Task: estimate the optB88-vdW result for chalcopyrite CdGeAs₂ in No. 122.
Answer: average volume per atom 27 Å³ per atom

Q: What does r2SCAN give for Sr2RhZn in Amm2?
A: The average volume per atom is 28 Å³ per atom.

Task: estimate the r2SCAN+D3(BJ) result for palladium niobium sulfide (PdNb₂S₆) in No. 12.
Answer: average volume per atom 19 Å³ per atom

Task: estimate the HSE06 result for tetragonal YOF in P4/nmm.
Answer: average volume per atom 13 Å³ per atom
When YOF (R-3m) is measured, the volume is 13.10 Å³/atom (diffraction).

Q: What does PBEsol give for Hf₅MoNi₄ intermetallic in No. 123?
A: The average volume per atom is 16 Å³ per atom.

Q: What does HSE06 give for PoCl₂ in No. 123 (initialized in the P4/mmm phase)?
A: The average volume per atom is 28 Å³ per atom.
When PoCl2 (Pmmm) is measured, the volume is 23.77 Å³/atom (diffraction).

Q: What does rVV10 give for Ne in P63/mmc (remark: doubtful: two programs disagree under rVV10)?
A: The average volume per atom is 19 Å³ per atom.

Q: What does PET-MAD-S 1.6 (machine-learned potential) give for BaBiO3 in Pm-3m (at 4 GPa)?
A: The average volume per atom is 16 Å³ per atom.
Experiment gives BaBiO3 (C2/m) at ambient pressure a volume of 16.42 Å³/atom (diffraction).